According to r2SCAN, tetragonal Ba₅NiO₂ in I4/mmm, tetragonal has an atomic volume of 39.5 Å³/atom.
According to r2SCAN, orthorhombic PdInF₅ in Pnna, orthorhombic has an atomic volume of 14.1 Å³/atom.
According to r2SCAN+U, monoclinic Ni₂FeF₇ in P2₁/c, monoclinic has an atomic volume of 11.5 Å³/atom.
At the r2SCAN+rVV10 level, orthorhombic Rh₂SbTe₆ in Pbca, orthorhombic shows an atomic volume of 25.8 Å³/atom.
At the r2SCAN+rVV10 level, MoS4 in P1 shows an atomic volume of 23.4 Å³/atom.
According to r2SCAN+U, monoclinic Ni₃ZrO₅ in P2₁/c, monoclinic has an atomic volume of 10.1 Å³/atom.
According to r2SCAN, rhombohedral Cr₆TeO₁₂ in R-3, rhombohedral has an atomic volume of 11.8 Å³/atom.
According to r2SCAN, EuTiCr3As5 in P63/mmc has an atomic volume of 18.6 Å³/atom.
At the r2SCAN+rVV10 level, triclinic Y₂BiO₅ in P-1, triclinic shows an atomic volume of 14.5 Å³/atom.
At the r2SCAN level, monoclinic Sr₂LaTaO₆ in P2₁, monoclinic shows an atomic volume of 15.0 Å³/atom.
According to r2SCAN+U, M-type hexaferrite BaFe₁₂O₁₉ has an atomic volume of 11.0 Å³/atom. In the lab, it shows a volume of 10.55 Å³/atom (diffraction).
At the r2SCAN level, NaMn3CrSe5 in Ama2 shows an atomic volume of 20.0 Å³/atom.
According to r2SCAN, hexagonal LiCaP in P-62m, hexagonal has an atomic volume of 19.4 Å³/atom.
At the r2SCAN+U+rVV10 level, monoclinic FeSn(SeO₃)₂ in P2₁, monoclinic shows an atomic volume of 13.6 Å³/atom.
At the r2SCAN level, rhombohedral CoNi₄GaTe₂ in R-3m, rhombohedral shows an atomic volume of 15.2 Å³/atom.
At the r2SCAN+rVV10 level, orthorhombic Zn₅CN₂ in P222₁, orthorhombic shows an atomic volume of 13.6 Å³/atom.
At the r2SCAN level, tetragonal Cu₅Si₂ in P-42c, tetragonal shows an atomic volume of 12.3 Å³/atom.
At the r2SCAN level, orthorhombic Sr₂RuO₅ in Pnma, orthorhombic shows an atomic volume of 13.3 Å³/atom.
At the HSE06 level, Ca2PdRhF8 in C2/m shows an atomic volume of 14.8 Å³/atom.
According to r2SCAN+rVV10, orthorhombic Sr₂SnC₃ in Pmm2, orthorhombic has an atomic volume of 20.5 Å³/atom.
According to r2SCAN+rVV10, triclinic Zn₂MnWS₆ in P1, triclinic has an atomic volume of 19.4 Å³/atom.
According to r2SCAN, monoclinic ZnAl₂B₂ON₄ in P2₁, monoclinic has an atomic volume of 9.7 Å³/atom.
At the r2SCAN level, tetragonal Sr₃Au₂O₄ in P-42₁c, tetragonal shows an atomic volume of 18.9 Å³/atom.
At the r2SCAN level, Ru3Ge2 in I4/mmm shows an atomic volume of 13.6 Å³/atom.